Calculated properties

crystal & space group & experimental value & functional & E$_f$ [eV/atom] \\
\hline
tetragonal Cu1 Hg4 Zr5 & P4/n, No. 85 & - & r2SCAN & -0.11 \\
trigonal C6 Hf5 Nb1 & P3$_1$12, No. 151 & - & r2SCAN & -1.03 \\
Cr2Zr2SiO12 & C2/c & - & r2SCAN & -2.64 \\
monoclinic Mo2 O8 Pt1 & P2/c, No. 13 & - & HSE06 & -1.40 \\
BaLa2UO7 & Cmcm & - & PBE0 & -3.48 \\
monoclinic LiFeO$_2$ (lithium iron(III) oxide) & C2/m, No. 12 & LiFeO2 (alloy, Fm-3m): formation enthalpy = -750.7 kJ/mol, or -1.945 eV/atom (solution calorimetry) & r2SCAN & -1.85 \\
orthorhombic Ag1 As1 Li2 & Cmcm, No. 63 & - & r2SCAN+rVV10 & -0.51 \\
rhombohedral Ca6 Cr1 Fe1 N6 & R3, No. 146 & - & r2SCAN & -1.00 \\